compound & space group & case & method & mean atomic volume [Å³ per atom] & observed \\
\hline
RuPtInSb & Cm & +1.2% biaxial strain in the (001) plane & SevenNet-l3i5 (machine-learned potential) & 19.8 & - \\
BaSrNiBiO6 & F-43m & - & MACE-MPA-0 (machine-learned potential) & 14.3 & - \\
NaLiTaNbO6 & R3 & - & MACE-MPA-0 (machine-learned potential) & 11.8 & - \\
vacancy-ordered double perovskite cesium chloroplatinate & - & biaxial ε_∥ = +0.75%, (001) plane & DFT (PBEsol) & 29.7 & unstrained Cs2PtCl6 (Fm-3m): volume = 29.41 Å³/atom (diffraction) \\
lithium tantalate (LiTaO3) & Cmcm & - & optB88-vdW & 14.1 & LiTaO3 (R3c): volume = 10.57 Å³/atom (293 K, diffraction) \\
NbZr3N4 & Cmmm & - & DFT (PBE) & 11.8 & - \\
Sn2GeSi & P3m1 & - & DFT (LDA) & 26.5 & - \\
K2NaGaP2 & Ibam & +3% uniaxial strain along [010] & DFT (PBE) & 26.4 & unstrained K2NaGaP2 (Ibam): volume = 25.56 Å³/atom (diffraction) \\
AgCuAl2 & Fm-3m & - & DFT (PBE) & 15.2 & - \\
SnGe2Si2 & Cm & +1% biaxial strain in the (001) plane & GFN1-xTB (tight binding) & 24.9 & - \\
vacancy-ordered double perovskite rubidium hexachlorostannate & Fm-3m & - & BLYP & 33.5 & volume = 28.94 Å³/atom (diffraction) \\
NiTi2 & Fm-3m & - & DFT (PBEsol) & 16.0 & NiTi2 (Fd-3m): volume = 15.11 Å³/atom (diffraction) \\
NbPtS4 & P2/m & - & PBE+D3(BJ) & 18.8 & - \\
In3TlSb2Bi2 & Cm & - & PET-OMat-S (machine-learned potential) & 39.1 & - \\
ZrSi2N4 & R3m & - & PET-MAD-S 1.6 (machine-learned potential) & 10.5 & - \\
anticotunnite rubidium sulphide & - & - & PET-OMAD-S (machine-learned potential) & 34.1 & Rb2S (Fm-3m): volume = 37.31 Å³/atom (diffraction) \\
ScY2AlO6 & P-6m2 & - & DFT (r2SCAN) & 12.7 & - \\
Zn6S5Se & P-4m2 & +4.5% uniaxial strain parallel to [110] & PET-OMat-S (machine-learned potential) & 21.0 & - \\
chromium monosilicide (CrSi) & F-43m & - & DFT (PBE) & 20.5 & CrSi (P213): volume = 12.33 Å³/atom (diffraction) \\
stannic oxide (SnO2) & P6_222 & - & DFT (r2SCAN) & 22.7 & SnO2 (P42/mnm): volume = 11.92 Å³/atom (diffraction) \\
wurtzite GaAs & P63mc & -2.4% biaxial strain in the (0001) plane & DFT (r2SCAN) & 21.9 & unstrained GaAs (F-43m): volume = 22.59 Å³/atom (diffraction) \\
TaMnCoAl & F-43m & - & PET-OMat-S (machine-learned potential) & 13.1 & - \\
LiFe3O2F6 & P2_1/c & - & PBE+U & 11.2 & - \\
NaCl-type strontium sulphide & - & +3% uniaxial strain parallel to [001] & DFT (PBEsol) & 27.2 & unstrained SrS (Fm-3m): volume = 27.14 Å³/atom (diffraction) \\
V3Hf2Ta3C8 & Pm & biaxial ε_∥ = +1%, (100) plane & DFT (PBE) & 11.0 & - \\
K2TaNbO6 & P4/mmm & - & RPBE & 13.3 & - \\
Cs2LiBiBr6 & Fm-3m & - & DFT (PBEsol) & 33.8 & - \\
Al2PAs & R3m & biaxial ε_∥ = -2.4%, (0001) plane & DFT (PBE) & 21.4 & - \\
Co2AgAl & Fm-3m & - & DFT (PBE) & 13.2 & - \\
TiPS3 & R-3 & - & PBE+D3(BJ) & 18.1 & - \\
CuAu-ordered AgInSe2 & P-4m2 & -1.5% biaxial strain in the (110) plane & MACE-MPA-0+D3(BJ) (machine-learned potential) & 27.7 & unstrained AgInSe2 (I-42d): volume = 27.27 Å³/atom (diffraction) \\
Ag9InSnSb & P4mm & +0.8% uniaxial strain parallel to [110] & SevenNet-l3i5 (machine-learned potential) & 19.6 & - \\